DFT results

When Cu3Ag (space group Pmmn) is calculated with PBEsol, the cell volume per atom is 12.7 Å^3/atom. When BiRbS$_{2}$ (space group R3m) is calculated with WC, the cell volume per atom is 28.1 Å^3/atom. When CaAgBi (space group P63/mmc) is calculated with r²SCAN+SOC, the cell volume per atom is 27.3 Å^3/atom. We ran SCAN on K$_{2}$SBr$_{3}$Cl$_{3}$ (space group Fmm2) and found that its cell volume per atom is 27.8 Å^3/atom. We ran PET-MAD-S 1.6+D3(BJ) (machine-learned potential) on C$_{4}$F$_{6}$ (space group R-3m) (under an applied pressure of 1.5 GPa) and found that its cell volume per atom is 11.8 Å^3/atom. We ran PET-OMAD-S (machine-learned potential) on InSc$_{6}$LaN$_{8}$ (space group C2/m) and found that its cell volume per atom is 12.2 Å^3/atom. We ran PET-OMat-S (machine-learned potential) on orthorhombic NdNiAl<sub>2</sub> (space group Cmcm, #63) and found that its cell volume per atom is 19.1 Å^3/atom. When CdPdZrMg (space group F-43m) is calculated with WC, the cell volume per atom is 18.4 Å^3/atom. When MoVSe$_{4}$ (space group Cm) is calculated with r²SCAN+D3(BJ), the cell volume per atom is 19.9 Å^3/atom. When CuRb$_{2}$Po$_{2}$ (space group Ibam) is calculated with PBEsol, the cell volume per atom is 38.7 Å^3/atom. When InCuBr$_{4}$ (space group C2/m) (-1.2% (100) biaxial strain) is calculated with LDA, the cell volume per atom is 24.5 Å^3/atom. When Cd$_{2}$Ca$_{6}$N (space group Fm-3m) is calculated with MACE-MPA-0 (machine-learned potential), the cell volume per atom is 28.9 Å^3/atom. When RuHf$_{3}$C$_{2}$N$_{2}$ (space group R-3m) is calculated with PBEsol, the cell volume per atom is 11.1 Å^3/atom. When Cd$_{3}$Ni$_{9}$CN$_{2}$ (space group P-3m1) is calculated with PBEsol, the cell volume per atom is 11.0 Å^3/atom. When zirconium monotelluride (space group Fm-3m) is calculated with SCAN, the cell volume per atom is 25.0 Å^3/atom. Experimentally, ZrTe (P-6m2) has a volume of 23.68 Å³/atom (diffraction). When PbHgSSe (space group P2/m) (under an applied pressure of 3 GPa) is calculated with PET-MAD-S 1.6 (machine-learned potential), the cell volume per atom is 24.3 Å^3/atom. We ran PBEsol on Pb2Zn2S3Te (space group Amm2) (at 2 GPa) and found that its cell volume per atom is 25.9 Å^3/atom. When ZnPd$_{4}$Co (space group P4/mmm) (under an applied pressure of 12 GPa) is calculated with LDA, the cell volume per atom is 12.6 Å^3/atom. We ran PBEsol on Al$_{2}$GaIn$_{3}$Sb$_{6}$ (space group Cm) (Cm atomic arrangement with 67% mixed pairs) and found that its cell volume per atom is 31.7 Å^3/atom. We ran PBEsol on α-diplatinum silicide (+2.4% (100) biaxial strain) and found that its cell volume per atom is 15.6 Å^3/atom. In the lab, unstrained Pt2Si (I4/mmm) shows a volume of 15.49 Å³/atom (diffraction). When manganese aluminum (space group Pm-3m) (+1% (110) biaxial strain) is calculated with SevenNet-l3i5 (machine-learned potential), the cell volume per atom is 13.0 Å^3/atom. We ran PBEsol on Sn$_{4}$Au$_{2}$Cu (space group R-3m) and found that its cell volume per atom is 22.3 Å^3/atom. We ran r²SCAN+SOC on A15 PdV$_{3}$ (space group Pm-3n) and found that its cell volume per atom is 13.7 Å^3/atom. As measured, it has a volume of 13.96 Å³/atom (diffraction). When Sc3AlN4 (space group C2/m) is calculated with optB88-vdW, the cell volume per atom is 10.7 Å^3/atom.